{"formula": "Zr₃RuRh₂", "sg": "P-3m1", "xc": "LDA", "density of electronic states g(E) within roughly 0.2 eV on either side of the Fermi level [states/eV per atom]": 0.891}
{"formula": "SrTl2O2", "sg": "R-3m", "case": "sheet, 2 layers", "xc": "HSE06+D3", "computed electronic band gap [eV]": 2.76}
{"formula": "ordered GaSe₀.₅S₀.₅", "sg": "Cm", "xc": "r2SCAN+D3(BJ)", "isotropic shear modulus μ (Hill approximation) [GPa]": 20.78, "polycrystalline Young's modulus (Hill) [GPa]": 51.52, "mixing energy relative to GaSe and GaS in the R3m structure [meV atom⁻¹]": 4.962, "Poisson's ratio (Hill)": 0.240}
{"formula": "Sb2SeTe2", "sg": "P-1", "case": "sheet, 1 layer", "xc": "r2SCAN+D3(BJ)", "nearest-neighbor distance averaged over all atoms [Å]": 2.921, "vertical distance between the top and bottom atoms [Å]": 7.422, "a-axis lattice constant [Å]": 4.178, "unit cell dimension b [Å]": 11.06}
{"formula": "MgCd2STe2", "sg": "P3m1", "xc": "PBEsol", "formation energy per atom [eV/atom]": -0.58}
{"formula": "Cs₂SnCl₆", "sg": "P-3m1", "case": "(10-10) surface, 12.5 Å slab", "experimental value": "bulk Cs2SnCl6 (Fm-3m): optical gap = 4.39 eV (powder, UV-vis absorption edge)", "xc": "HSE06", "computed minimum vertical band gap [eV]": 4.264}
{"formula": "IrRuRh₄Ni₂Al₈", "sg": "Imm2", "xc": "vdW-DF-cx", "remark": "doubtful: it includes the strain energy of another functional's geometry", "formation energy per atom [eV/atom]": -0.88}
{"formula": "Nb₄Rh", "sg": "R-3m", "case": "(0001) surface, 13.8 Å slab", "xc": "HISS", "computed electronic band gap [eV]": 0.00}
{"formula": "MnSeTe", "sg": "P3m1", "case": "ultrathin sheet, layer count 1", "xc": "LDA", "density of electronic states g(E) within roughly 0.2 eV on either side of the Fermi level [states/eV per atom]": 0.634, "spin polarisation in the vicinity of the Fermi level [%]": -49.91, "highest spin magnetic moment among all atomic sites [μ_B]": 2.314, "magnetocrystalline anisotropy energy (positive for an easy axis) [meV atom⁻¹]": -0.009, "E_MCA/A of the film (> 0 for easy axis) [mJ/m²]": -0.042, "orbital moment m_orb of the most strongly magnetic element [μ_B]": 0.045}
{"formula": "CsPbI3", "sg": "Cmcm", "case": "neutral Pb vacancy, 30-atom cell", "xc": "r2SCAN", "remark": "doubtful: the moment doesn't fit the electron count, so bands are partly filled on this k-mesh", "total magnetization of the cell [μ_B]": 1.03, "highest spin magnetic moment among all atomic sites [μ_B]": 0.263}
{"formula": "HfPd₂Cu", "sg": "I4/mmm", "case": "(100) surface, 9.8 Å slab", "xc": "vdW-DF3-opt1", "density of electronic states g(E) within roughly 0.2 eV on either side of the Fermi level [states/eV per atom]": 0.713}
{"formula": "CdZn₃S₃Se", "sg": "Pmm2", "case": "neutral Zn monovacancy (site 3 of 3), 32-atom simulation cell", "xc": "PBEsol", "remark": "doubtful: the moment doesn't fit the electron count, so bands are partly filled on this k-mesh", "total magnetization of the cell [μ_B]": 0.786, "highest spin magnetic moment among all atomic sites [μ_B]": 0.097}